According to r²SCAN, ordered Hf$_{1.5}$Zr$_{0.5}$N (Amm2, No. 38) (at the lattice parameters of ZrTi$_3$N$_2$) has a lowest q = 0 optical phonon frequency ν$_{opt}$ (minus sign if imaginary) of -34.29 cm⁻¹.
According to PET-MAD-S 1.6 (machine-learned potential), SnGe9Si2 (P3m1) has an elastic stiffness coefficient c$_{44}$ of 31.64 GPa, a polycrystalline Poisson's ratio ν (Hill average) of 0.248, a Vickers hardness predicted by an empirical model of 5.747 GPa, an aggregate compressional wave velocity V$_P$ of 4.814 km s⁻¹, a polycrystalline shear wave velocity of 2.786 km s⁻¹ and a Θ$_D$ (elastic) of 322.0 K.
At the HISS level, La2CuAsS5 (Ima2) shows a computed E$_g$ of 2.88 eV.
According to r²SCAN, Ca$_2$La$_2$IrRu$_3$Sn$_4$ (Fmm2, No. 42) has a crystallographic density D$_x$ of 7.529 g/cm3, a mean nearest-neighbour (NN) spacing of 2.811 Å, an a of 9.119 Å, a b-axis length of 9.141 Å, a lattice parameter c of 14.06 Å and a mean separation ⟨d⟩ between ruthenium and its 4 closest neighbors of 2.685 Å.
At the WC level, BaNi3 (R-3m) (+2% uniaxial strain along [0001]) shows a DOS within ~0.2 eV of E$_F$ of 0.988 states/eV per atom and a Fermi-surface average of v$_F$ of 2.648 10⁵ m/s.
According to r2SCAN+SOC, Mg4IrCu3 (P4/mmm) has an average volume per atom of 15.0 Å^3/atom.
At the GGA-PBEsol level, Ba$_2$ZnCu (P4/mmm, No. 123) shows a bulk modulus B of 26 GPa.
According to v2-sregTM, Ag (Fm-3m) (-0.8% uniaxial strain along [111]) has a DOS within ~0.2 eV of E$_F$ of 0.269 states/eV per atom, a Fermi-surface average of v$_F$ of 14.03 10⁵ m/s, a direction-averaged ω$_p$ of 9.068 eV, a basal-plane Drude plasma energy ħω_p of 9.051 eV, a Drude ħω_p (c-axis component) of 9.101 eV and a directionally averaged resistivity–mean free path product of 8.565 10⁻¹⁶ Ω m². In experiments on unstrained Ag (Fm-3m), the plasma energy is 9.2 eV (Drude plasma energy), the plasma energy is 9.1 eV (Drude model parameter) and the plasma energy is 9.2 eV (optical constants).
According to r²SCAN, NbHfTaC$_3$ (Imm2, No. 44) has an intrinsic resistivity at 300 K of 21.7 μΩ-cm.
According to GGA-PBEsol, NbGe$_2$ (I4/mmm, No. 139) (at the lattice parameters of WGe$_2$) has a lowest q = 0 optical phonon frequency ν$_{opt}$ (minus sign if imaginary) of 187.9 cm⁻¹.
At the GGA-PBEsol level, Ca4SnN4 (P-1) shows a computed minimum vertical band gap of 1.249 eV.
At the r2SCAN+D3(BJ) level, MgZnGe$_2$O$_6$ (C2/c, No. 15) (remark: doubtful) shows a harmonic mean of the directional hole effective masses of 2.438 m_0.
According to LDA, PdCu$_4$Sb (F$\bar{4}$3m, No. 216) (shear strain of +1.12% between the [001] and [110] directions) has a computed E$_g$ of 0.00 eV.
According to GGA-PBEsol, EuPtAgGe2 (I-4m2) (remark: not the ground state) has a polycrystalline shear wave velocity of 1.860 km s⁻¹ and a Θ$_D$ (elastic) of 231.8 K.
At the TM level, GaAl4As2Sb3 (I-4m2) shows an electron effective mass of 0.29 m_0.
At the r²SCAN level, IrSbTe (P2$_1$3, No. 198) shows a computed minimum vertical band gap of 1.338 eV.
According to HSE06, La3NiAl5 (P-62m) has a bulk modulus B of 68 GPa.
According to r²SCAN, TlPF6 (R-3) has an electron effective mass of 0.73 m_0.
At the GGA-PBEsol level, MgZn$_2$SSe$_2$ (I$\bar{4}$m2, No. 119) shows an electron effective mass of 0.15 m_0.
According to WC, ScGaAlN3 (Imm2) (+0.75% uniaxial strain along [010]) has a computed E$_g$ of 1.59 eV.
According to r²SCAN, BaLa$_2$ZrO$_6$ (R3, No. 146) has a Θ$_D$ (elastic) of 332.2 K.
According to vdW-DF3-opt1, 4H-ZnS (P6$_3$mc, No. 186) (shear strain of +6.75% between the [1$\bar{1}$00] and [11$\bar{2}$0] directions) has a total energy per atom referenced to zero strain of 9.068 meV/atom and a shearing stress of 2.207 GPa.
At the r2SCAN+rVV10 level, CuNiO$_2$ (C2/m, No. 12) (+0.5% equibiaxial strain in (001)) (remark: doubtful) shows a magnetic moment of 0.25 μ_B/atom.
At the r²SCAN level, Nb$_3$Mo$_3$AgAl (Pmm2, No. 25) shows a computed E$_g$ of 0.00 eV.
At the r2SCAN+D4 level, Mg$_2$SiTe$_4$ (I$\bar{4}$2m, No. 121) shows a mean electronic dielectric constant ε$_∞$ of 5.818 and a direction-averaged n(0) of 2.412.
According to HSE06, ZrCoGa$_5$ (P4/mmm, No. 123) has a DOS within ~0.2 eV of E$_F$ of 0.296 states/eV per atom.
At the HSE06 level, Pb$_2$NH (P$\bar{3}$m1, No. 164) shows an average volume per atom of 17.5 Å^3/atom.
At the SOGGA level, cubic BP (-1.2% equibiaxial strain in (111)) shows an average volume per atom of 11.2 Å^3/atom. As measured, unstrained BP (F-43m) has a volume of 11.77 Å³/atom (diffraction).
According to rev-vdW-DF2, Cr$_3$Mo$_2$WB$_6$ (C2, No. 5) (at the lattice parameters of Ta$_3$Mo$_2$WB$_6$) has a computed E$_g$ of 0.00 eV.
According to TM, PdMnO$_2$ (R$\bar{3}$m, No. 166) (at the lattice parameters of PdCoO$_2$) has a DOS within ~0.2 eV of E$_F$ of 0.395 states/eV per atom, a Fermi-surface average of v$_F$ of 3.162 10⁵ m/s, a spin polarization around the Fermi energy of -64.87 % and a max. atomic spin moment m$_s$ of 2.068 Bohr magnetons.
According to r²SCAN, K2YBiS4 (P2/m) (+2.25% uniaxial strain along [100], other dimensions held) has a lowest q = 0 optical phonon frequency ν$_{opt}$ (minus sign if imaginary) of 50.49 cm⁻¹.
At the r²SCAN level, CsAcSe$_2$ (R$\bar{3}$m, No. 166) shows an average volume per atom of 39.0 Å^3/atom.